Simulation summary

formula & symmetry & case & measured & method & computed lowest direct band-gap energy E_dir [eV] \\
\hline
Ba8Sb4OH2 & #139 & -2.4% isotropic strain within the (001) plane & - & RPBE & 0.725 \\
Al2Se2ClBr & #25 & +1.2% isotropic strain within the (001) plane & - & PBE+D3 & 1.508 \\
Sr2TlAsI2 & #187 & - & - & GW (G₀W₀@PBEsol) & 1.231 \\
MgZnO2 & R-3m & -3% biaxial strain in the (0001) plane & MgZnO2 (alloy, P63mc): band gap 4.5 eV (film) & GW (G₀W₀@PBEsol) & 5.219 \\
Pb2ZrTiO6 & #123 & under 7.5 GPa pressure & - & HSE06 & 2.819 \\
CaCu2O4 & I41/a & -4.5% biaxial strain in the (001) plane & - & BLYP+D3 & 0.816 \\
As4S3Se3 & - & sheet, on the lattice of Sb4S3Se3 & - & PBE & 0.551 \\
Sn2GeSi3N8 & Pm & -2% biaxial strain in the (001) plane & - & PBE0@PBE & 3.952 \\
3C-SiC & #216 & (001)-plane biaxial strain: +4.5%, cell clamped out of plane & unstrained SiC (3C, F-43m): smallest direct gap 6.0 eV (298 K) & GW (G₀W₀@PBE) & 5.360 \\
TiSi3O8 & P3m1 & - & - & revPBE & 4.451 \\
SnGeSi4N8 & #6 & -0.5% isotropic strain within the (001) plane & - & GFN1-xTB (tight binding) & 1.853 \\
KPbCO3F & #187 & - & - & B3LYP & 5.380 \\
BaSrZr2O6 & #25 & under uniaxial strain of -3% in the [100] direction & - & PBEsol & 3.601 \\
Mg2CdZn3O6 & #47 & -1.6% isotropic strain within the (001) plane & - & PBE0@PBE & 3.856 \\
In4BP5 & Cm & +2% biaxial strain in the (001) plane & - & PBE+D3(BJ) & 0.650 \\
InAl2N3 & P3m1 & on the lattice of GaAl2N3 & - & HSE06@PBE & 2.661 \\